Crystal & Space group & Case & experiment & Functional & Refractive index at 589 nm including excitonic effects \\
\hline
O$_{7}$Si$_{2}$SnZr & C2, monoclinic & - & - & HSE06+BSE & 2.175 \\
BiI$_{2}$O$_{2}$Y & P4mm, tetragonal & +1% biaxial strain in the (001) plane & - & G0W0+BSE & 2.538 \\
BSe & P$\bar{3}$m1, trigonal & on the lattice of BS & - & G0W0+BSE & 2.830 \\
cubic GaN & - & -0.8% biaxial strain in the (001) plane & unstrained GaN (β, cubic, F-43m): refractive index 2.349 (single crystal, at 500 nm, 298 K) & HSE06+BSE & 2.531 \\
GaAlN2 & R-3m & at 6 GPa & - & HSE06+BSE & 2.414 \\
GeMg$_{2}$O$_{4}$ & Fddd, orthorhombic & - & GeMg2O4 (Fd-3m): refractive index 1.769 (powder, at 589 nm, grain immersion in white light) & HSE06+BSE & 1.864 \\
AlMg$_{2}$NaS$_{4}$ & I$\bar{4}$2m, tetragonal & -2.4% biaxial strain in the (100) plane & - & HSE06+BSE & 2.252 \\
O$_{3}$ScY & Imma, orthorhombic & at 5 GPa & - & HSE06+BSE & 2.158 \\
spinel ZnGa2O4 & Fd-3m & - & refractive index 1.91 (spectroscopic ellipsometry) & HSE06+BSE & 2.022 \\
MgO & Fm-3m & - & refractive index 1.74 (mean index) & G0W0+BSE & 1.750 \\
B$_{3}$InN$_{4}$ & P$\bar{4}$3m, cubic & +2% biaxial strain in the (111) plane, other dimensions held & - & HSE06+BSE & 2.413 \\
AlB$_{2}$InN$_{4}$ & Pm, monoclinic & on the lattice of GaAlB2N4 & - & G0W0+BSE & 2.285 \\